Simulation summary

Crystal & Symmetry & Functional & Remark & Cell volume per atom [A^3/atom] & experiment \\
\hline
Pb6CdHgSe2Te6 & #44 & PET-OMat-S (machine-learned potential) & - & 34.8 & - \\
Heusler VMn2Al & - & r²SCAN & doubtful & 13.9 & - \\
indium(II) telluride (InTe) & #160 & PBE+D3(BJ) & - & 34.8 & InTe (Fm-3m): volume 29.22 Å³/atom (diffraction) \\
LaY3Al4O12 & #229 & SevenNet-0 (machine-learned potential) & - & 10.5 & - \\
Cd4SSe3 & #25 & Stillinger-Weber (force field) & - & 26.9 & - \\
CoAgSn2 & #31 & PET-OMat-S (machine-learned potential) & - & 19.3 & - \\
strontium boride (SrB6) & #221 & PET-OMAD-S (machine-learned potential) & - & 10.4 & - \\
MoReS4 & #6 & PBE+D3(BJ) & - & 17.0 & - \\
TiNbRu2 & #123 & PET-OMat-S (machine-learned potential) & - & 15.3 & - \\
SnGeSi4 & #20 & r²SCAN & - & 22.7 & - \\
Al2PAs & #156 & PET-MAD-S 1.6 (machine-learned potential) & - & 21.7 & - \\
YGa3N4 & #6 & r²SCAN & - & 12.9 & - \\